First-principles data

We ran r2SCAN meta-GGA on BeHg₃TeS₃ (Amm2, orthorhombic) and found that its atomic volume is 25.0 Å3/atom.
When a lead dopant on a copper site in MgCu₂GeTe₄ (I4̄2m, tetragonal) (substitution level 1/10) is calculated with PET-OMat-S (machine-learned potential), the substitutional energy is 0.64 eV.
We ran DFT (PBEsol) on ordered Zn₀.₇₅Cd₀.₂₅S₀.₂₅Te₀.₇₅ (R3m, rhombohedral) and found that its atomic volume is 27.0 Å3/atom.
When neutral antisite antimony on the silver sublattice in BaPdAgSb₂ (P4/nmm, tetragonal) (30-atom host supercell, chemical potentials taken from the elemental phases) is calculated with r²SCAN+SOC (remark: doubtful: it includes the strain energy of another functional's geometry), the formation energy E_f is 1.04 eV.
When YPd₆Sb (P4/mmm, tetragonal) is calculated with BEEF-vdW, the DOS within ~0.4 eV of E_F is 0.476 states/eV per atom.
We ran HISS on a nanosheet of LaH₂Cl (R3̄m, rhombohedral) (1L) and found that its EA is 3.41 eV.
We ran r²SCAN+D4+SOC on neutral antisite mercury on the cadmium sublattice (next to 4 Te) in ordered Cd₀.₈Hg₀.₂Se₀.₂Te₀.₈ (Cm, monoclinic) (30-atom host supercell, chemical potentials taken from the elemental phases) (remark: doubtful: it includes the strain energy of another functional's geometry) and found that its formation energy E_f is 0.67 eV.
When CsCuAs (C2/m, monoclinic) is calculated with N12 (remark: doubtful: it includes the strain energy of another functional's geometry), the ΔE_f is -0.18 eV/atom.
We ran rVV10 on a neutral vacancy on the oxygen sublattice (site 4 of 4) in CdSn₃O₄ (P2₁/m, monoclinic) (32-atom host supercell, chemical potentials taken from the elemental phases) and found that its formation energy E_f is 3.85 eV.
When the (11-20) surface of Pt2NiCuAl6 (P3m1) (4.1 Å film) is calculated with HSE06 hybrid DFT (remark: doubtful: it includes the strain energy of another functional's geometry), the specific surface energy is 1.55 J/m^2.
When the (001) surface of BaPtGe (P213) (6.7 Å film) is calculated with r2SCAN meta-GGA, the DOS within ~0.2 eV of E_F is 0.524 states/eV per atom.
We ran r2SCAN meta-GGA on Hf₅Co₂Au (I4/mcm, tetragonal) and found that its cell length a is 7.175 Å and its unit-cell parameter c is 11.37 Å.
When neutral antisite vanadium on the niobium sublattice (next to 12 Nb, 1 Pt and 1 V) in Nb₆VPt (I4/mmm, tetragonal) (32-atom host supercell, chemical potentials taken from the elemental phases) is calculated with HSE06 hybrid DFT (remark: doubtful: it includes the strain energy of another functional's geometry), the formation energy E_f is 0.16 eV.
We ran r2SCAN meta-GGA on the (100) facet of K₂LaReN₄ (I4̄, tetragonal) (9.1 Å thin film) and found that its ionisation energy is 4.42 eV.
We ran HSE06 hybrid DFT on neutral antisite thallium on the sulfur sublattice in chalcopyrite CuTlS₂ (I4̄2d, tetragonal) (supercell of 32 atoms) and found that its calculated HOMO-LUMO gap is 0.000 eV.
When the (100) facet of Ta₅Co (C2/m, monoclinic) (4.8 Å thin film) is calculated with HSE06 hybrid DFT, the calculated E_g is 0.00 eV.
When an arsenic dopant on a vanadium site in monazite-type lanthanum vanadate (substitution level 1/4) is calculated with GW (G0W0 from r²SCAN), the calculated width of the largest electronic gap close to E_F is 6.092 eV and the calculated HOMO-LUMO gap is 6.092 eV. As measured, undoped LaVO4 (monoclinic monazite, P21/c) has a band gap of 3.5 eV (powder).
When Mg5La2Y (I4/mmm) is calculated with DFT (PBEsol), the frequency of the lowest Γ-point optical mode (negative values denote imaginary frequencies) is 67.00 1/cm.
When the (001) facet of Mg₅Rh₆Cu (Immm, orthorhombic) (6.5 Å thin film) is calculated with HSE06 hybrid DFT, the DOS within ~0.2 eV of E_F is 0.673 states/eV per atom.
When an iridium dopant on a tantalum site in 6H-Ba₄Ta₂O₉ (P6₃/m, hexagonal) (substitution level 1/4) is calculated with HSE06 hybrid DFT, the calculated width of the largest electronic gap close to E_F is 2.331 eV, the calculated HOMO-LUMO gap is 1.459 eV, the net spin magnetisation per cell is 2 μB and the maximum local spin moment is 1.200 μB.
We ran HSE06 hybrid DFT on a thin (0001)-oriented layer of cobalt(III) selenide (~10 Å thick, outermost Co replaced by Mn) (remark: doubtful: the cells may differ in a second way, such as a distortion that only some of them made, so their differences needn't come from the stated change) and found that its DOS within ~0.2 eV of E_F is 0.168 states/eV per atom.
We ran HSE06 hybrid DFT on cubic zirconium vanadate (Pa3̄, cubic) (remark: doubtful: it includes the strain energy of another functional's geometry) and found that its ΔE_f is -2.81 eV/atom.
We ran r2SCAN meta-GGA on the (110) facet of Fe₅Pt₂Pd₂Ni (P4mm, tetragonal) (7.5 Å thin film) and found that its work function is 4.67 eV.
We ran r2SCAN meta-GGA on Ge₂C (I4̄m2, tetragonal) and found that its atomic volume is 15.1 Å3/atom.